We ran DFT-LDA on monoclinic MnLi2O3 (-1.6% axial strain in the [010] direction) (remark: doubtful) and found that its directionally averaged hole effective mass (harmonic mean) is 3.349 m₀.
We ran DFT (PBEsol) on Sr2TiFeO6 (strontium titanium iron oxide) [Fm-3m] (+3% axial strain in the [110] direction) (remark: doubtful) and found that its magnetization M is 0.2 μB/atom.
When SrZrV2O8 (strontium zirconium vanadium oxide) [C2/m] is calculated with PBE+U, the largest single-site spin moment (m_max) is 0.000 μ_B.
When GaAlSb2 [R3m] is calculated with PBE0@PBE (remark: doubtful: the k-mesh, or the interpolation on it, may be too coarse), the calculated smallest direct gap is 1.494 eV.
We ran DFT (PBE) on the Pd-Al-Ga compound Pd7Al2Ga2 [P-6m2] (at the lattice parameters of Ni7Al2Ga2) and found that its average distance from each atom to its closest neighbor is 2.398 angstrom and its mean distance between the Pd site and its first-shell neighbors is 2.574 angstrom.
We ran DFT (PBEsol) on SnGe3Si2N8 [Pm] (-1.6% axial strain in the [010] direction) and found that its volume per atom is 12 A^3/atom.
We ran DFT (PBE) on wurtzite AlN [P63mc] (at the lattice parameters of GaN) and found that its low-frequency dielectric constant is 10. As measured, unstrained AlN (wurtzite, P63mc) has a static permittivity of 9.14 (average).
When CdHgS2 (cadmium mercury sulfide) [P3m1] is calculated with DFT (PBE), the volume per atom is 26 A^3/atom.
When h-BN (+1.5% strain along the [1-100] axis, no transverse cell relaxation) is calculated with PBE0@PBE, the calculated smallest direct gap is 5.515 eV. As measured, BN (hexagonal (h-BN), P63/mmc) has a smallest direct gap of 6.4 eV (film, 300 K, photocurrent spectroscopy).
We ran GLLB-SC on Al3InP4 (aluminum indium phosphide) [P-43m] (biaxially strained by -0.5% in the (001) plane) and found that its directionally averaged hole effective mass (harmonic mean) is 0.393 m₀.
We ran DFT (PBE) on Ti2AlRuO6 (titanium aluminum ruthenium oxide) [R3] and found that its heat of formation is -2.4 eV atom⁻¹.
We ran r2SCAN meta-GGA on a sheet of WSe2 (-1% biaxial strain in its plane) and found that its elastic strain energy is 3.249 meV per atom and its average in-plane stress (tensile positive) is -1.635 N/m.
When Ga4SnO8 (gallium tin oxide) [C2/m] is calculated with DFT (PBE), the lattice parameter along the a axis is 12.34 angstrom, the b lattice parameter is 3.138 angstrom, the cell parameter along the c axis is 9.726 angstrom, the D_calc is 5.557 g/cm³, the average distance from each atom to its closest neighbor is 1.913 angstrom and the ∠(a, c) of the conventional cell is 123.5 degrees.
When the Fe-Co-Pd-Ni compound Fe2Co3PdNi2 [Pmm2] is calculated with TPSS, the magnetization M is 1.5 μB/atom.
When Ni2Ga3 [P-3m1] is calculated with DFT (PBE), the lattice parameter along the a axis is 4.071 angstrom, the cell parameter along the c axis is 4.934 angstrom, the D_calc is 7.659 g/cm³ and the average distance from each atom to its closest neighbor is 2.454 angstrom. Measurements on Ni2Ga3 (P-3m1) find a = 4.06, c = 4.9 Å (D5_13 type).
When Al4S3Se3 [P2/m] is calculated with DFT-LDA, the calculated smallest direct gap is 0.668 eV.
When CaB6 [Pm-3m] (-0.75% uniaxial strain along [001]) is calculated with r2SCAN meta-GGA, the D_calc is 2.475 g/cm³, the average distance from each atom to its closest neighbor is 1.861 angstrom, the shortest B nearest-neighbour distance is 1.656 angstrom, the first-shell B bond distance (max.) is 1.746 angstrom and the mean strain normal to the load axis is 0.008 %. In experiments on unstrained CaB6 (cubic, Pm-3m), the density is 2.49 g/cm³.
When Li5AgCl6 (lithium silver chloride) [P-3m1] is calculated with PET-MAD-S 1.6 (machine-learned potential), the lowest optical phonon frequency at Γ (imaginary shown as negative) is 44.19 1/cm.
When Cs2LiBiBr6 [P4/mmm] is calculated with DFT (PBE), the heat of formation is -1.5 eV atom⁻¹.
When Mg2GeO4 [P-3m1] (+1.6% axial strain in the [11-20] direction) is calculated with rigid-ion Morse (force field), the elastic strain energy is 0.784 meV per atom and the uniaxial stress (tension positive) is 1.361 GPa.
When La2FeAlO6 (lanthanum iron aluminum oxide) [P4/mmm] is calculated with HSE03, the magnetization M is 0.5 μB/atom.
We ran MACE-MPA-0 (machine-learned potential) on In2SbAs [P-4m2] (under an applied pressure of 4 GPa) and found that its volume per atom is 31 A^3/atom.
We ran DFT (PBEsol) on Al2ScN3 [P3m1] and found that its D_calc is 3.349 g/cm³, its average distance from each atom to its closest neighbor is 1.921 angstrom, its lattice parameter along the a axis is 3.235 angstrom, its cell parameter along the c axis is 15.42 angstrom and its mean distance d_avg of the 4 nearest atoms from the Sc site is 2.037 angstrom.
We ran DFT (PBE) on Co6NbHfTa2Ge2 [P3m1] and found that its D_calc is 11.65 g/cm³, its average distance from each atom to its closest neighbor is 2.517 angstrom, its lattice parameter along the a axis is 4.926 angstrom, its cell parameter along the c axis is 7.681 angstrom and its mean distance d_avg of the 6 nearest atoms from the Ge site is 2.415 angstrom.